Computed values

## LiSAF (LiSAF)
r2SCAN meta-GGA results
calculated minimum direct band gap: 8.38 eV
lab value: optical gap = 10.4 eV (optical absorption edge)

## Sn(NH3)Br2 (Cm)
HSE06 hybrid DFT results
calculated minimum direct band gap: 3.41 eV

## silver perrhenate (AgReO4) (#88)
r2SCAN+rVV10 results
calculated minimum direct band gap: 2.42 eV

## Al6Cd4O12S (#217)
HSE06 hybrid DFT results
calculated minimum direct band gap: 4.41 eV

## ZnBaSbF (#129)
HSE06 hybrid DFT results
calculated minimum direct band gap: 0.18 eV
density: 5.84 g/cc
decomposition energy ΔEd (compound minus competing phases): -14 meV/atom

## Sc2CdS4 (#227)
HSE06 hybrid DFT results
calculated minimum direct band gap: 1.97 eV
density: 3.51 g/cc
decomposition energy ΔEd (compound minus competing phases): -23 meV/atom
lab value: optical gap = 2.3 eV (spinel, optical absorption)

## Ca5As3H (#193)
HSE06 hybrid DFT results
calculated minimum direct band gap: 1.16 eV
density: 3.43 g/cc
decomposition energy ΔEd (compound minus competing phases): -25 meV/atom

## CsTl7(TeO3)4 (P1)
r2SCAN+rVV10 results
calculated minimum direct band gap: 2.67 eV

## AgHgAuS2 (P-1)
r2SCAN+rVV10 results
calculated minimum direct band gap: 1.42 eV

## TiPb3O6 (#146)
r2SCAN meta-GGA results
calculated minimum direct band gap: 1.76 eV

## ZrCuKS3 (#63)
HSE06 hybrid DFT results
calculated minimum direct band gap: 1.50 eV
lab value: optical gap = 1.4 eV (at an unstated temperature, by diffuse reflectance, on a powder)

## antiperovskite Mg3AsN (Pm-3m)
r2SCAN meta-GGA results
calculated minimum direct band gap: 2.08 eV